Computed values

Cd2SeTe [R3m] / bond-order (force field) / cell volume per atom 30.7 A^3/atom
NaCl-type LiI, under 3 GPa / r²SCAN / cell volume per atom 24.2 A^3/atom; vs observed: LiI (Fm-3m) at ambient pressure: volume = 27.00 Å³/atom (diffraction)